Computed values

H2NiSO5 [C2/c], -1% uniaxial strain along [001] by LDA -> magnetic moment per atom 0.22 μB per atom
AlCoNiTi [P4mm] by PBEsol -> magnetic moment per atom 0.13 μB per atom
Co9Fe2Mn [P4/mmm] by AM05 -> magnetic moment per atom 1.80 μB per atom
NaNiTaO4 [P4322] by r2SCAN -> magnetic moment per atom 0.29 μB per atom
Na2FeO4 [Cmcm], spins ferromagnetic by LDA+U -> magnetic moment per atom 0.29 μB per atom
N3Ru2Zr [I4/mmm], in the ZrNb2N3 lattice by PBE -> magnetic moment per atom 0.23 μB per atom
Ni5Sc [P6/mmm] by PBE -> magnetic moment per atom 0.25 μB per atom
GdPt2Sn2Y [R3m], in the GdYPt2Bi2 lattice by LAK -> magnetic moment per atom 1.36 μB per atom
Cl6FeSc, 2D slab, under an in-plane biaxial strain of +2% by PBEsol -> magnetic moment per atom 0.62 μB per atom
ZrVF6 [Fm-3m] by PW91 -> magnetic moment per atom 0.38 μB per atom
Au2Mn [I4/mmm] by AM05 -> magnetic moment per atom 1.35 μB per atom [expt.: saturation moment per atom 1.16 μB (tetragonal, in a saturating field, field-induced ferromagnetic state, extrapolated to infinite field and 0 K, magnetization)]
Fe3GaZr2 [P6_3/mmc], (10-10) in-plane biaxial strain of +2.4%, no out-of-plane cell relaxation by PBEsol -> magnetic moment per atom 0.61 μB per atom
TiVO4 [P21/c] by r2SCAN -> magnetic moment per atom 0.17 μB per atom
As2Cl2FeNb [P-6m2], ferromagnetic configuration by PBE+D3(BJ) -> magnetic moment per atom 0.04 μB per atom
L10 GaMn [P4/mmm], +0.5% biaxial strain parallel to (001) by LAK -> magnetic moment per atom 1.45 μB per atom
Co3Pd5Ni2 [P3m1], -1.5% uniaxial strain along [11-20] by PBE -> magnetic moment per atom 0.84 μB per atom
Cr7Si6Ti3 [P-62m] by PBE -> magnetic moment per atom 0.37 μB per atom
CaCl2-type vanadium dioxide by LAK -> magnetic moment per atom 0.33 μB per atom
GaMnPt [P6_3/mmc] by PBEsol -> magnetic moment per atom 1.13 μB per atom [expt.: net moment 1.1 μB/atom (saturated by a field of about 0.5 T along c, from 2 to 50 K, by magnetometry, on a single crystal)]
Mn3GaN (manganese gallium nitride) [Pm-3m], +0.8% biaxial strain parallel to (001) by r2SCAN -> magnetic moment per atom 1.70 μB per atom
NbO4V [P2_1] by PBEsol -> magnetic moment per atom 0.33 μB per atom
CrMnO4 [Cmmm], -1.5% uniaxial strain along [100] by PBEsol -> magnetic moment per atom 0.15 μB per atom [expt.: unstrained Mn0.5Cr0.5O2 (alloy, orthorhombically distorted rutile, CaCl2 type, Pnnm): saturation moment per atom 0.107 μB]
Cl2CoCrS2, 2D slab by PBEsol+U -> magnetic moment per atom 0.83 μB per atom
Cr3GaP [Pm-3m] by PW91 -> magnetic moment per atom 1.22 μB per atom
Co5Cu [P-3m1], +0.8% biaxial strain parallel to (0001) by WC -> magnetic moment per atom 1.36 μB per atom
CoNiO6Ti2 [R3] by LDA (remark: not the ground state) -> magnetic moment per atom 0.50 μB per atom
HfSe4V [Cmmm] by HSE06 -> magnetic moment per atom 0.21 μB per atom
NbO4Ti [P-4m2], P = 1.5 GPa by optB88-vdW -> magnetic moment per atom 0.15 μB per atom
SbVSe4 [P63/mmc], -2.4% biaxial strain in the (0001) plane by PBE+D3(BJ) -> magnetic moment per atom 0.15 μB per atom
B2Fe4MnP [I4/mcm], -1.5% biaxial strain parallel to (100) by PBEsol -> magnetic moment per atom 0.99 μB per atom [expt.: unstrained B2Fe4MnP (alloy, tetragonal Cr5B3 type, I4/mcm): saturation moment per atom 0.9387 μB (5 K, SQUID magnetometry)]
Heusler Co2MnSi [Fm-3m] by TPSS -> magnetic moment per atom 1.25 μB per atom [expt.: saturation moment per atom 1.27 μB (ground state)]
CoNi2RuSi4 [Pm], at 6 GPa by LDA -> magnetic moment per atom 0.00 μB per atom